Simulation summary

| Compound | Symmetry | Case | Functional | Remark | Result | lab value |
|---|---|---|---|---|---|---|
| TiMoN2O2 | C2/m | - | GGA-PBEsol | - | volume 12.4 Å³/atom | - |
| SiGe9 | Cm, #8 | - | GFN1-xTB (tight binding) | - | volume 24.1 Å³/atom | - |
| HgZnSe2(10-10) surface | P63mc, #186 | slab thickness = 11.0 Å | GGA-PBE | - | mean distance to the nearest neighbour 2.498 Å; distance between the film's outermost nuclei 10.65 Å; shortest distance between two atoms 2.335 Å | - |
| anatase HfO2 | I41/amd | - | GGA-PBEsol | - | computed smallest direct gap 4.583 eV | HfO2 (phase not stated): smallest direct gap = 5.9 eV |
| B2 NiAl | Pm-3m | (110) surface, 12.3 Å film | GGA-PBEsol | - | work function 4.86 eV | work function = 4.81 eV (CsCl structure (B2), (110) face, photoemission low-energy cutoff) |
| RhPt(110) surface | P4/mmm, #123 | slab thickness = 7.7 Å | revPBE | - | density of states within about 0.2 eV of the Fermi level 1.635 states/eV per atom | - |
| Ge2TeSe(11-20) surface | R3m, #160 | slab thickness = 8.1 Å | GGA-PBEsol | - | surface energy 0.32 J/m2 | - |
| gallium bismuthide (GaBi) | P4/nmm, #129 | (100) surface, slab thickness = 7.0 Å | GGA-PBE | - | mean distance to the nearest neighbour 2.881 Å; distance between the film's outermost nuclei 4.769 Å; shortest distance between two atoms 2.858 Å | - |
| defect chalcopyrite CdGa2Te4 | I-4 | neutral Cd vacancy, 35-atom cell | GGA-PBEsol | - | mean outward shift of the defect site's first shell of neighbours -0.384 Å; largest shift of a host atom 0.417 Å | - |
| B20 CoGe | P213 | (001) surface, 11.6 Å film | GGA-PBE | - | computed band gap 0.00 eV | bulk CoGe (P213): band gap = 0 eV (metallic, no gap) |
| Ta2AsP | Imm2, #44 | Hf substitutional on Ta (next to 2 As and 4 P), 25% Hf substitution | GGA-PBE | doubtful | density of states within about 0.4 eV of the Fermi level 0.411 states/eV per atom | - |
| LiRh2Si2 | P4/mbm | neutral Si vacancy, 30-atom cell, from the pure elements | r²SCAN | - | defect formation energy 1.06 eV | - |